According to DD-r2SCANH, AlB2N2P (space group I-4m2) (at 5 GPa) has a theoretical minimum direct band gap of 2.459 eV. At the DFT-PBEsol level, Cs2P2SO5 (space group No. 44) ((001)-plane biaxial strain: +1%) shows a lowest zone-center optical phonon frequency (negative if imaginary) of -53.78 cm⁻¹, a mean high-frequency relative permittivity of 2.425 and a zero-frequency electronic refractive index (directional average) of 1.557. At the PET-OMAD-S (machine-learned potential) level, K4Li4Te3Se (space group Pm) shows a mean atomic volume of 26.8 Å3/atom. According to DFT-PBEsol, Ta4AlW5 (space group No. 123) has a bulk modulus of 252 GPa. At the GFN1-xTB (tight binding) level, SiSn (space group P63mc) (-1.5% biaxial strain in the (0001) plane) shows an energy relative to the unstrained structure of 3.817 meV/atom and an average in-plane stress (σ_xx + σ_yy)/2 (tensile > 0) of -1.507 GPa. At the DFT-r2SCAN level, ScTiFe4 (space group F-43m) (remark: doubtful) shows a ρ_calc of 6.261 g cm⁻³, an average nearest-neighbor distance of 2.597 angstrom, a cell parameter a of 6.948 angstrom and an average distance from the Fe site to its 6 nearest neighbors of 2.457 angstrom. At the DFT-PBEsol level, Al3NPAs (space group No. 156) ((11-20)-plane biaxial strain: +1%) shows an energy relative to the unstrained structure of 1.763 meV/atom and an average in-plane stress (σ_xx + σ_yy)/2 (tensile > 0) of 1.518 GPa. According to DFT-PBEsol, magnesium boronitride (Mg3BN3) (space group No. 123) ((001)-plane biaxial strain: -1%) has a mean atomic volume of 10.5 Å3/atom. Measurements on unstrained Mg3BN3 (P63/mmc) find a volume of 12.46 Å³/atom (diffraction). At the DFT-r2SCAN level, KLuTe2 (space group No. 166) shows a ΔH_f of -1.59 eV/atom. At the MACE-MPA-0+D3(BJ) (machine-learned potential) level, tellurium(IV) oxide (TeO2) (space group No. 135) shows a ΔH_f of -1.20 eV/atom. Experimentally, TeO2 (P41212) has a formation enthalpy of -322.7 kJ/mol. According to PET-OMat-S+D3(BJ) (machine-learned potential), Mg2Zn2Se3S (space group Pc) has an E_mix (ref. MgZnS2 and MgZnSe2, both Pna21) of 1.259 meV/atom. At the PET-OMat-S (machine-learned potential) level, WCuSe2 (space group No. 186) shows a ΔH_f of 0.02 eV/atom. At the DFT-PBEsol level, Pt5AgSi (space group No. 123) shows an average DOS within approximately ±0.2 eV of the Fermi level of 0.750 states/eV per atom. At the r2SCAN+D4 level, InAl2N3 (space group No. 119) (+3% [110] uniaxial strain) shows an energy relative to the unstrained structure of 5.548 meV/atom and a uniaxial stress σ (positive in tension) of 5.322 GPa. According to DFT-r2SCAN, Mg3ZnO4 (space group No. 166) has a mean atomic volume of 9.4 Å3/atom. According to HISS+SOC, BaMg (space group Fd-3m) has a mean atomic volume of 36.9 Å3/atom.